Computed values

With PBE, we obtain for Bi2TiAlO6 (space group Fm-3m, no. 225) (at a pressure of 3 GPa) a V/N of 12 Å3/atom.
With PET-OMat-S (machine-learned potential), we obtain for YAgTe2 (space group P-421m, no. 113) a V/N of 30 Å3/atom.
Calculations on NbCrGe (space group P3m1) with SevenNet-l3i5 (machine-learned potential) (remark: doubtful: it relaxed to a cell whose proportions differ from the given one's by over 8%) yield a V/N of 16 Å3/atom.
Calculations on Ge2Al2Te5 (space group P-3m1, no. 164) ((0001) in-plane biaxial strain of -1.2%) with LDA yield a V/N of 25 Å3/atom.
Calculations on ordered InP0.5As0.5 (space group F-43m, no. 216) with GFN1-xTB (tight binding) yield a V/N of 27 Å3/atom.
Calculations on PbAl2HfO6 (space group Imm2) (-3% biaxial strain in the (010) plane) with PBE yield a V/N of 11 Å3/atom.
Calculations on RuPdGe2 (space group Pmn21, no. 31) ((100) in-plane biaxial strain of -1.5%) with PBE yield a V/N of 15 Å3/atom.
Calculations on Ca2ZnN2 (space group I4/mmm) with PBEsol yield a V/N of 16 Å3/atom. Measurements on it find a volume of 16.26 Å³/atom (diffraction).
Calculations on Pb3SSe2 (space group Immm, no. 71) with PET-MAD-S 1.6 (machine-learned potential) yield a V/N of 29 Å3/atom.
With PET-MAD-S 1.6+D3(BJ) (machine-learned potential), we obtain for ZnGeN2 (space group R3m, no. 160) a V/N of 11 Å3/atom. Measurements on ZnGeN2 (Pna21) find a volume of 11.40 Å³/atom (diffraction).
With rigid-ion Morse (force field), we obtain for ordered Zr0.25Ti0.75O2 (space group Cm, no. 8) ((010) in-plane biaxial strain of -3%) a V/N of 12 Å3/atom.
With SCAN, we obtain for stishovite (SiO2) (space group P42/mnm, no. 136) a V/N of 8 Å3/atom. Measurements on it find a volume of 7.76 Å³/atom (diffraction).
With PBE, we obtain for Lu2Co3Si5 (space group Ibam, no. 72) a V/N of 14 Å3/atom.
With MACE-MPA-0 (machine-learned potential), we obtain for ordered Ba0.5Sr0.5Zr0.5Ti0.5O3 (space group Pmm2, no. 25) (uniaxial strain ε = -1.5% along [001]) a V/N of 14 Å3/atom.
With revPBE, we obtain for Sc2PCl3 (space group P4/mmm, no. 123) a V/N of 23 Å3/atom.
Calculations on ordered Mg0.25Zn0.75O (space group Pm, no. 6) with MACE-MPA-0 (machine-learned potential) yield a V/N of 12 Å3/atom.
With PBEsol, we obtain for AgCrSeTe (space group R3m) (+3% biaxial strain in the (0001) plane) a V/N of 27 Å3/atom.
With PET-MAD-S 1.6 (machine-learned potential), we obtain for YScAlN3 (space group P3m1, no. 156) ((10-10) in-plane biaxial strain of -0.8%) a V/N of 11 Å3/atom.
With PBE, we obtain for Cs2LiInI6 (space group P4/mmm) (at 0.5 GPa) a V/N of 41 Å3/atom.
With MACE-MPA-0 (machine-learned potential), we obtain for ZnIrAs2 (space group R3m) a V/N of 22 Å3/atom.
With PBEsol, we obtain for InAu2N (space group P4/mmm, no. 123) a V/N of 22 Å3/atom.
With SevenNet-l3i5 (machine-learned potential), we obtain for Co (space group P4132, no. 213) a V/N of 11 Å3/atom. As measured, Co (Fm-3m) has a volume of 11.13 Å³/atom (diffraction).
Calculations on SnGe9 (space group Imm2) with PBEsol yield a V/N of 24 Å3/atom.
Calculations on ScGaO3 (space group C2/m, no. 12) ((010) in-plane biaxial strain of +2.4%) with PET-OMat-S (machine-learned potential) yield a V/N of 13 Å3/atom.
With r2SCAN, we obtain for TiW2 (space group Fmmm, no. 69) a V/N of 16 Å3/atom.
With SevenNet-l3i5 (machine-learned potential), we obtain for NiAu (space group C2/m, no. 12) ((100) in-plane biaxial strain of -1%) a V/N of 14 Å3/atom.
Calculations on PbSnTe2 (space group P4/mmm, no. 123) with PBE yield a V/N of 34 Å3/atom.
With PBE, we obtain for TiNiSi (space group F-43m, no. 216) a V/N of 14 Å3/atom. Measurements on TiNiSi (Pnma) find a volume of 13.19 Å³/atom (diffraction).
With LDA, we obtain for ordered Cd0.5Zn0.5O (space group R3m, no. 160) (at a pressure of 8 GPa) a V/N of 13 Å3/atom.
Calculations on SrPbHf2Se6 (space group Amm2) with PBEsol yield a V/N of 26 Å3/atom.
Calculations on AlB2As3 (space group Cmcm) with rev-vdW-DF2 yield a V/N of 20 Å3/atom.
Calculations on Ga2AlAs3 (space group I-4m2, no. 119) with SevenNet-l3i5+D3(BJ) (machine-learned potential) yield a V/N of 23 Å3/atom.